Calculated properties

beta-PbO2 (P42/mnm) by vdW-DF3-opt2 => average volume per atom 14.5 A^3/atom [expt.: volume 13.88 Å³/atom (diffraction)]